First-principles data

Crystal	Symmetry	experiment	Theory	Result
CrAlNiO₄	P2₁	-	r²SCAN+U	formation energy -2.39 eV per atom
SrEuCo4As4	Cmmm	-	r2SCAN meta-GGA	density 7.32 g/cm³; energy above competing phases 7 meV/atom; cohesive energy 4.06 eV/atom; states at Fermi level 0.55 per eV per atom
CsTaB2O6	Amm2	CsTaB2O6 (Pmn21): volume = 14.41 Å³/atom (diffraction)	r2SCAN meta-GGA	volume 14.6 Å³ per atom
LiAgSe	C2/m	-	r2SCAN meta-GGA	magnetic moment 0.00 μB per atom
HfPd	Pm-3m	-	DFT (PBE)	density 12.81 g/cm³; energy above competing phases 61 meV/atom; cohesive energy 5.66 eV/atom; states at Fermi level 0.91 per eV per atom
CrMnCsF₆	P4₁22	-	r²SCAN+U	formation energy -3.08 eV per atom
FeCuRb₂Cl₆	Fm-3m	-	r²SCAN+rVV10	largest atomic moment 3.85 μB; magnetisation 0.00 T; lead of parallel spins over the best other order -74 meV per magnetic atom
FeSbSe	P2₁/c	-	r2SCAN meta-GGA	bulk modulus 118 GPa
Ra₄S₃	Pm-3m	-	r²SCAN+rVV10	volume 40.5 Å³ per atom
1T'''-MoS₂	-	-	HSE06 hybrid DFT	theoretical band gap 0.98 eV
BiCsF₆	R-3	volume = 18.78 Å³/atom (diffraction)	DFT (PBE)	volume 21.4 Å³ per atom
Eu₂PO₃N	P-1	-	r²SCAN+rVV10	density 6.85 g/cm³; energy above competing phases 73 meV/atom; cohesive energy 5.68 eV/atom